strontium manganese fluoride (SrMn<sub>2</sub>F<sub>6</sub>) (space group #62) was studied in r2SCAN+U, where its crystallographic density D<sub>x</sub> equals 4.00 g/cm^3 and its energy relative to competing phases equals 9 meV/atom.
antifluorite K<sub>2</sub>O was studied in the RPA on formation and cohesion (on r2SCAN's orbitals), where its formation energy in the random phase approximation equals -1.20 eV per atom. Measurements on it find a formation enthalpy of -363 kJ/mol, or -1.25 eV/atom (cubic).
Within r2SCAN+U, manganese chromium fluoride (MnCrF<sub>5</sub>) (space group #15) (remark: not an altermagnet) is found to have a transport spin polarization for the optimal current direction of 0.00 %, a largest altermagnetic splitting between spin-up and spin-down bands of 0.00 eV and an avg. altermagnetic splitting ΔE<sub>avg</sub> of 0.000 eV.
Within HSE06, with r2SCAN's spin-orbit correction, Cd5Te4S (space group R3m) is found to have a calculated band gap E<sub>g</sub> in the photovoltaic cell of 0.93 eV.
stannite CuZn<sub>2</sub>GaSe<sub>4</sub> was studied in r2SCAN meta-GGA, where its volume per atom equals 22.3 Å³/atom.
C<sub>6</sub>N<sub>4</sub> (space group #14) was studied in r2SCAN+D4, where its volume per atom equals 15.2 Å³/atom.
Within r2SCAN meta-GGA, scandium oxide (ScO) (space group #59) is found to have a magnetization M of 0.00 μ_B/atom.
The (10-10) face of terbium copper tin sulfide (Tb<sub>3</sub>CuSnS<sub>7</sub>) (space group #173) was studied in r2SCAN meta-GGA, where its E<sub>surf</sub> equals 0.59 J m-2.
Within r2SCAN+rVV10, the (010) face of Zn<sub>2</sub>SiO<sub>5</sub> (space group #44) is found to have an E<sub>surf</sub> of 1.11 J m-2.
monoclinic CuH₆O₆Sr₂ (space group #14) was studied in r2SCAN+rVV10 (remark: the magnetic order is undecided), where its maximum on-site magnetic moment equals 0.68 μ_B, its magnetization equals 0.00 T and its energy of the lowest non-ferromagnetic order relative to the ferromagnetic state equals 0.0 meV per magnetic atom.
Within r2SCAN meta-GGA, the (0001) face of Zr<sub>3</sub>C<sub>2</sub>Bi (space group #194) is found to have an E<sub>surf</sub> of 1.06 J m-2.
Within r2SCAN meta-GGA, iron selenide (FeSe<sub>2</sub>) (space group #61) is found to have a volume per atom of 16.2 Å³/atom. When FeSe2 (Pnnm) is measured, the volume is 16.51 Å³/atom (148 K, diffraction).
Mn4Fe2Ga3 (space group P-3m1) was studied in r2SCAN+DMFT at 600 K with a fixed double counting, paramagnetic, where its DMFT gap in the paramagnetic phase equals 0.0 eV, its largest equal-time local moment along one axis in DMFT equals 3.24 μ_B and its maximum persistent local magnetic moment along one axis in the paramagnetic state (DMFT) equals 2.90 μ_B.
ThMg2 (space group Fd-3m) was studied in r2SCAN meta-GGA, where its B<sub>0</sub> equals 51 GPa.
Li3V2Sb4 (space group P63/mmc) was studied in r2SCAN meta-GGA, where its magnetization M equals 0.00 μ_B/atom.
Within r2SCAN meta-GGA, Ti2Co3Sn2 (space group R3m) is found to have a formation energy of -0.35 eV per atom.
intermetallic Ti<sub>6</sub>Rh<sub>7</sub>Al<sub>16</sub> (space group #225) was studied in GGA-PBEsol, where its formation energy equals -0.74 eV per atom.
Within r2SCAN meta-GGA, the (102) surface of MgBeSe2 (space group I-42d) is found to have an ionization potential (IP) of 6.33 eV.
The (2-10) face of In<sub>5</sub>SnSb<sub>3</sub>Te (space group #1) was studied in r2SCAN+rVV10, where its E<sub>surf</sub> equals 0.54 J m-2.
Within r2SCAN meta-GGA, rubidium potassium magnesium hydride (Rb<sub>2</sub>KMg<sub>3</sub>H<sub>9</sub>) (space group #166) (remark: the crystal is unstable) is found to have a H<sub>2</sub> release energy of 0.86 eV per molecule.
Cu<sub>2</sub>ZnSiTeSe<sub>3</sub> (space group #8) was studied in r2SCAN meta-GGA, where its crystallographic density D<sub>x</sub> equals 5.42 g/cm^3, its energy relative to competing phases equals 26 meV/atom and its crystal binding energy relative to isolated atoms equals 3.38 eV per atom.
manganese carbide (Mn<sub>4</sub>C) (space group #221) was studied in PBEsol+DMFT at 600 K with a fixed double counting, paramagnetic, where its DMFT gap in the paramagnetic phase equals 0.0 eV, its largest equal-time local moment along one axis in DMFT equals 4.00 μ_B and its DMFT persistent local moment equals 3.90 μ_B.
Sm3Mg2Al (space group P-3m1) was studied in r2SCAN meta-GGA, where its B<sub>0</sub> equals 46 GPa.
ZnNi<sub>3</sub>B<sub>4</sub>O<sub>10</sub> (space group #1) was studied in r2SCAN+U, where its magnetization M equals 0.00 μ_B/atom.
Within r2SCAN meta-GGA, the (110) face of intermetallic MgPt<sub>7</sub> (space group #225) is found to have an E<sub>surf</sub> of 1.90 J m-2.
NaZn2InTe4 (space group I-42m) was studied in r2SCAN+rVV10, where its shear modulus equals 11 GPa and its Young's modulus of elasticity equals 29 GPa.
Within r2SCAN+rVV10, Ca6MoO8 (space group Fm-3m) is found to have a magnetization M of 0.00 μ_B/atom.
Within r2SCAN meta-GGA, Na<sub>4</sub>Al<sub>3</sub>Si<sub>3</sub>O<sub>12</sub>(OCN) (space group #37) is found to have a B<sub>0</sub> of 62 GPa.
AlSiO<sub>3</sub> (space group #162) was studied in HSE06 hybrid DFT, where its calculated VBM–CBM gap equals 6.83 eV.
copper molybdenum oxide (Cu<sub>3</sub>Mo<sub>2</sub>O<sub>9</sub>) (space group #62) was studied in r2SCAN+U+rVV10, where its volume per atom equals 13.4 Å³/atom. Measurements on it find a volume of 13.74 Å³/atom (diffraction).
barium yttrium fluoride (BaY<sub>2</sub>F<sub>8</sub>) (space group #23) was studied in diffusion Monte Carlo on cohesion (with LDA's fixed nodes), where its E<sub>coh</sub> (DMC) equals 5.98 eV per atom.
Within r2SCAN meta-GGA, LaCo<sub>3</sub>GeC (space group #191) is found to have a calculated VBM–CBM gap of 0.00 eV.